PBE predicts that Hg4S2SeTe (space group P3m1) (P3m1 order with 40% unlike pairs) has a lattice parameter along the a axis of 4.400 angstrom, a c lattice constant of 14.48 angstrom, a crystal density of 7.340 g/cm3 and an average nearest-neighbor distance of 2.649 angstrom.

r2SCAN predicts that 21R-ZnS (relaxed from R3m polymorph 1) has a lattice parameter along the a axis of 3.807 angstrom, a c lattice constant of 65.44 angstrom, a crystal density of 4.137 g/cm3, an average nearest-neighbor distance of 2.333 angstrom and a shortest Zn nearest-neighbor distance of 2.331 angstrom. Experimentally, it has a = 3.82, c = 65.52 Å (21R, hexagonal axes). Experimentally, ZnS (wurtzite, P63mc) has a density of 4.09 g/cm³ (natural mineral).

PBE predicts that TaNb2C3 (space group P-3m1) (+2.4% uniaxial strain along [0001]) has a lattice parameter along the a axis of 3.149 angstrom, a c lattice constant of 7.954 angstrom, a crystal density of 9.791 g/cm3, an average nearest-neighbor distance of 2.243 angstrom, a minimum first-shell distance around C of 2.241 angstrom and a longest C bond length in the first coordination shell of 2.265 angstrom.

PBEsol gives ordered Hg0.5Zn0.5Te (space group P-4m2) a lattice parameter along the a axis of 4.441 angstrom, a c lattice constant of 6.308 angstrom, a crystal density of 6.957 g/cm3, an average nearest-neighbor distance of 2.687 angstrom, a minimum first-shell distance around Zn of 2.648 angstrom and a longest Zn bond length in the first coordination shell of 2.648 angstrom.

PBEsol predicts that HfTaSi2 (space group R-3m) has a lattice parameter along the a axis of 3.663 angstrom, a c lattice constant of 18.11 angstrom, a crystal density of 9.841 g/cm3, an average nearest-neighbor distance of 2.580 angstrom, a minimum first-shell distance around Hf of 2.636 angstrom and a longest Hf bond length in the first coordination shell of 2.636 angstrom.

PBEsol predicts that cubic GeTe (space group Fm-3m) has a lattice parameter along the a axis of 5.894 angstrom, a crystal density of 6.496 g/cm3 and an average nearest-neighbor distance of 2.947 angstrom. In experiments on GeTe (Fm-3m), a = 6 Å (cubic rock-salt) and the density is 6.14 g/cm³ (halite).

PBE+D3(BJ) gives beta-ZrNI (-0.5% equibiaxial strain in (0001)) a lattice parameter along the a axis of 3.688 angstrom, a c lattice constant of 31.29 angstrom, a crystal density of 6.274 g/cm3, an average nearest-neighbor distance of 2.461 angstrom, a minimum first-shell distance around N of 2.158 angstrom and a longest N bond length in the first coordination shell of 2.167 angstrom. As measured, unstrained ZrNI (FeOCl type, Pmmn) has a density of 5.31 g/cm³ (X-ray density, X-ray powder diffraction). As measured, unstrained ZrNI (R-3m) has a = 3.718, c = 31.381 Å (single crystal, single-crystal X-ray diffraction).

PBEsol predicts that a 2D slab of B2PN has a lattice parameter along the a axis of 2.820 angstrom, a b-axis lattice constant of 5.037 angstrom, an average nearest-neighbor distance of 1.558 angstrom, a thickness excluding van der Waals radii of 0.000 angstrom, a minimum first-shell distance around B of 1.454 angstrom and a longest B bond length in the first coordination shell of 1.548 angstrom.

PBE+U predicts that K2Fe2Nb4O13 (space group C2/m) has a lattice parameter along the a axis of 16.54 angstrom, a b-axis lattice constant of 3.951 angstrom, a c lattice constant of 9.640 angstrom and an angle between the a and c axes of the conventional cell of 100.3 °.

PBE predicts that Fe2CoNi (space group P2/m) (-2.4% biaxial strain in the (100) plane) has a lattice parameter along the a axis of 2.483 angstrom, a b-axis lattice constant of 3.889 angstrom, a c lattice constant of 4.628 angstrom, a crystal density of 8.632 g/cm3, an average nearest-neighbor distance of 2.388 angstrom and a minimum first-shell distance around Co of 2.381 angstrom.

r2SCAN gives HfSn3S8 (space group Cmmm) (under 1.5 GPa pressure) a lattice parameter along the a axis of 9.285 angstrom, a b-axis lattice constant of 12.81 angstrom, a c lattice constant of 4.527 angstrom, a crystal density of 4.878 g/cm3, an average nearest-neighbor distance of 2.535 angstrom and a mean distance between the sulfur site and the 4 closest atoms of 2.737 angstrom.

PBEsol predicts that MnFe2Si (space group Fm-3m) (+1% uniaxial strain along [111]) has a lattice parameter along the a axis of 5.531 angstrom, a crystal density of 7.643 g/cm3, an average nearest-neighbor distance of 2.388 angstrom, a minimum first-shell distance around Si of 2.388 angstrom, a longest Si bond length in the first coordination shell of 2.418 angstrom and a mean ε_trans of -0.205 %. Measurements on unstrained MnFe2Si (L21, Fm-3m) find a = 5.663 Å (298 K).